Calculated properties

According to GGA-PBE, orthorhombic SrTaNO₂ [#25] has a calculated E_gap of 0.9 eV. Measurements on SrTaNO2 (tetragonal perovskite, I4/mcm) find a band gap of 2.1 eV (powder, diffuse reflectance).

At the SCAN level, orthorhombic nickel monogermanide [#62] ([001], [010] shear strain component = +3.38%) shows a calculated E_gap of 0.0 eV.

At the GW (G0W0 from PBE) level, trigonal ordered AlTe₀.₂₅Se₀.₅S₀.₂₅ [#156] shows a calculated E_gap of 1.4 eV.

At the HSE level, tetragonal Cs₂Ag₂TiSe₄ (cesium silver titanium selenide) [#132] (in the unit cell of Cs₂Ag₂TiS₄) shows a calculated E_gap of 1.9 eV.

According to PBE+D3(BJ), trigonal ScVI₆ (scandium vanadium iodide) [#162] has a calculated E_gap of 0.0 eV.

At the PBE0 level, In2Al2PBi3 [Pmm2] shows a calculated E_gap of 0.0 eV.

According to GW (G0W0 from PBE), Mo2S3Se [P3m1] (+0.5% uniaxial strain along [1-100]) (remark: doubtful) has a calculated E_gap of 1.1 eV. In experiments on Mo2S3Se (alloy, P63/mmc), the optical gap is 1.79 eV (1 layer, photoluminescence).

At the r²SCAN level, a sheet of WMoTe4 shows a calculated E_gap of 1.1 eV.

According to GGA-PBEsol, tetragonal Cu₂TlS₂ (copper thallium sulfide) [#139] has a calculated E_gap of 0.0 eV.

At the HSE06@PBE level, a sheet of MoTe2 shows a calculated E_gap of 1.6 eV.

According to HSEsol, SnO2 [P3221] (on the lattice of TiO2) has a calculated E_gap of 3.6 eV. Experimentally, unstrained SnO2 (phase not stated) has a band gap of 3.5 eV (before swift heavy ion irradiation).

According to GLLB-SC, trigonal InGaAlP₃ (indium gallium aluminum phosphide) [#156] ([11̄00], [0001] shear strain component = +3.6%) has a calculated E_gap of 1.8 eV.

According to WC, La3MnBr3 [Pm-3m] (remark: not the ground state) has a calculated E_gap of 0.0 eV.

According to r²SCAN, CdSnSe2 [P4mm] has a calculated E_gap of 0.0 eV.

At the PBE0@PBE level, Zn2Cd4SeTe5 [Pmm2] (+2.4% biaxial strain in the (010) plane) shows a calculated E_gap of 1.8 eV.

According to HSE06@PBE, tetragonal ordered Ga₀.₅Al₀.₅Sb [#115] ((001)-plane biaxial strain: -3%) has a calculated E_gap of 0.8 eV.

According to GW (G0W0 from PBE), Sc2GaN3 [P-3m1] (+1% biaxial strain in the (0001) plane, other dimensions held) has a calculated E_gap of 1.7 eV.

According to HSE06@PBE, t-zirconium(IV) oxide (-1% [100] uniaxial strain) has a calculated E_gap of 6.1 eV. Experiment gives unstrained ZrO2 (tetragonal, P42/nmc) a band gap of 5.8 eV.

According to HSE03, a sheet of GeSSe (remark: doubtful: the step to a band edge, which was taken from another method's bands, may not hold here) has a calculated E_gap of 0.5 eV.

According to GGA-PBE, monoclinic ordered Ga₀.₅In₀.₅N [#12] (in the unit cell of ScInN₂) has a calculated E_gap of 0.0 eV. Experiment gives Ga0.5In0.5N (alloy, wurtzite, P63mc) a band gap of 1.75 eV (film, 295 K, optical absorption).

At the GW (G0W0 from PBE) level, YAlN2 [P-4m2] shows a calculated E_gap of 1.6 eV.

According to HSE06@PBE, cubic ordered Mg₀.₅Zn₀.₅Al₂O₄ [#216] has a calculated E_gap of 6.4 eV.

According to WC, wurtzite AlN [P63mc] (+1% biaxial strain in the (0001) plane) has a calculated E_gap of 3.8 eV. As measured, unstrained AlN (wurtzite, P63mc) has a band gap of 6.2 eV (298 K).

According to r²SCAN, trigonal C₅Si [#156] has a calculated E_gap of 1.7 eV.

According to LDA, delafossite ScCuO₂ [#166] has a calculated E_gap of 2.2 eV. As measured, ScCuO2 (R-3m) has an optical gap of 3.88 eV (3-layer polytype, powder, UV-vis absorption spectra).

According to B3LYP, cubic PbNdZnTaO₆ [#216] has a calculated E_gap of 0.6 eV.

According to GGA-PBEsol, tetragonal FeCu intermetallic [#123] has a calculated E_gap of 0.0 eV.

At the rSCAN level, cubic barium silicide (BaSi₂) [#212] shows a calculated E_gap of 0.2 eV. As measured, BaSi2 (phase not stated) has a band gap of 1.3 eV (approximate value).

According to TPSS, trigonal Li₂BaMgP₂O₈ [#164] has a calculated E_gap of 5.3 eV.

According to PBE+D3(BJ), Si2CGe [Pmn21] (+1.2% shear strain between [001] and [010]) has a calculated E_gap of 0.0 eV.

According to GGA-PBEsol, magnesite (magnesium carbonate) [#167] (+3.6% [112̄0] uniaxial strain) has a calculated E_gap of 4.9 eV.

At the LDA level, monoclinic ordered MoS₀.₇₅Se₀.₇₅Te₀.₅ [#6] shows a calculated E_gap of 0.5 eV.